CoLuH<sub>6</sub> (R-3m), +0.75% isotropic strain within the (0001) plane by DFT-PBEsol -> volume 6.8 Å³/atom
Cu2TlGaSe4 (I-4) by DFT-PBEsol -> volume 23.3 Å³/atom
GaSc<sub>3</sub>AlN<sub>5</sub> (R3m) by DFT-PBEsol -> volume 10.2 Å³/atom
Li3Zn (Fm-3m) by DFT-r2SCAN -> volume 16.3 Å³/atom
BaSbAsO<sub>6</sub> (P312), P = 4 GPa by DFT-HSE06 -> volume 14.1 Å³/atom
Al<sub>4</sub>AgMg (C2/m), +2.4% isotropic strain within the (001) plane by vdW-DF -> volume 18.7 Å³/atom
CoRuZrSc (P4mm), +2.4% isotropic strain within the (100) plane by DFT-r2SCAN -> volume 16.8 Å³/atom
Al<sub>4</sub>Ru<sub>2</sub>Ti<sub>3</sub>Sc<sub>3</sub> (I4/mmm) by SevenNet-0 (machine-learned potential) -> volume 17.1 Å³/atom
SrCuO2 (Cmcm), -1% biaxial strain in the (010) plane by DFT-HSE06 -> volume 14.1 Å³/atom
Ga<sub>2</sub>CaB<sub>2</sub>O<sub>7</sub> (R32), P = 2 GPa by DFT-HSE06 -> volume 13.6 Å³/atom
SnInV<sub>4</sub>C<sub>2</sub> (P-6m2) by r2SCAN+SOC -> volume 13.3 Å³/atom
Zn<sub>2</sub>Au<sub>2</sub>Pd (R-3m), -1% isotropic strain within the (0001) plane by DFT-HSE06 -> volume 15.5 Å³/atom
TiVSi (P4/nmm) by PET-OMat-S (machine-learned potential) -> volume 14.5 Å³/atom
Ag<sub>4</sub>La (I4/mmm) by HSEsol -> volume 21.4 Å³/atom
AlIn<sub>3</sub>Sb<sub>3</sub>As (Cm), under uniaxial strain of -1% in the [100] direction by DFT-PBEsol -> volume 31.3 Å³/atom
Zr2Si (I4/mcm), -1.6% biaxial strain in the (001) plane by DFT-PBEsol -> volume 18.5 Å³/atom; vs measured: unstrained Zr2Si (I4/mcm): volume = 19.29 Å³/atom (diffraction)
chalcopyrite GaCuTe<sub>2</sub> by DFT (LDA) -> volume 26.1 Å³/atom
Ga<sub>2</sub>AlCo<sub>4</sub>Ge (Pmmm) by PET-OMat-S (machine-learned potential) -> volume 12.0 Å³/atom
HfNbAsP (P63mc) by DFT-r2SCAN -> volume 17.9 Å³/atom
Sc<sub>3</sub>S<sub>4</sub> (I4/mmm), +1.6% isotropic strain within the (100) plane by AM05 -> volume 19.6 Å³/atom
PbGe3O8 (P2/m) by DFT-r2SCAN -> volume 10.4 Å³/atom
GaInSb<sub>2</sub>O<sub>8</sub> (P-1) by DFT-HSE06 -> volume 11.5 Å³/atom
Au<sub>2</sub>Ge<sub>2</sub>BiSb (Pm), under uniaxial strain of -0.5% in the [001] direction by DFT-r2SCAN -> volume 22.7 Å³/atom
Nb5Mo3 (P4/mmm) by DFT-r2SCAN -> volume 17.0 Å³/atom